Simulation summary

## HfTi2N3 (space group P-3m1, #164), neutral N vacancy defect (v_N) (next to 6 Ti), cell size N_atoms = 24
DFT (LDA) results
density of states within about 0.4 eV of the Fermi energy: 0.416 states/eV per atom

## Ce2YO3 (space group P-3m1, #164), Hf dopant on an Y site (Hf_Y), 1 of 4 replaced
DFT-PBEsol results
unit cell dimension a: 3.396 Å
c: 8.508 Å
⟨d⟩ from the doped site to its 6 NNs: 2.212 Å
ΔV_atom/V_atom: -1.537 %

## (10-10) 2H-GaSb surface, film thickness 14.9 Å
DFT-PBEsol results
CBM depth below vacuum: 4.05 eV
experiment: GaSb (F-43m): electron affinity = 4.06 eV (approximate value)

## defect chalcopyrite CdGa2Te4, Li dopant on a Cd site (Li_Cd), 1 of 5 replaced
DFT-PBE results
unit cell dimension a: 6.230 Å
c: 11.95 Å
⟨d⟩ from the doped site to its 4 NNs: 2.772 Å
ΔV_atom/V_atom: -1.147 %

## chalcopyrite CuInSe2 (space group I-42d), (110) surface, 6.1 Å film
DFT-PBEsol results
surface energy: 0.39 J m-2

## Sr2NiTeO6 (space group I4/m), K substituting for Sr, 1 in 10
DFT-PBE results
remark: not the ground state; doubtful: the moment doesn't fit the electron count, so bands are partly filled on this k-mesh
cell spin magnetic moment: 10.76 μB
largest local magnetic moment (spin contribution): 1.594 μB

## (0001) quartz-type GeO2 surface, film thickness 7.5 Å
DFT (LDA) results
CBM depth below vacuum: 5.61 eV

## (110) MnFePdNi surface (space group P4mm, #99), film thickness 7.6 Å
DFT-PBEsol results
net spin moment: 1.92 Bohr magnetons per atom

## WGeSi (space group Cm, #8), Bi dopant on a Ge site (Bi_Ge) (next to 1 Ge, 4 Si and 5 W), 11.1% Bi substitution
DFT-PBEsol results
density of states within about 0.4 eV of the Fermi energy: 0.246 states/eV per atom

## 4H-GaSe, nanosheet, number of layers: 1
rev-vdW-DF2 results
theoretical band gap: 1.90 eV
experiment: GaSe (P63mc): band gap = 3.0 eV (film, 2 layers, 77 K, scanning tunnelling spectroscopy)

## hexagonal La2O3 (space group P-3m1)
DFT-PBE results
theoretical band gap: 3.86 eV
experiment: band gap = 5.4 eV

## η2-AlCu (space group C2/m), Co substituting for Cu (site 3 of 3), 1 in 15
DFT-PBE results
density of states within about 0.4 eV of the Fermi energy: 0.213 states/eV per atom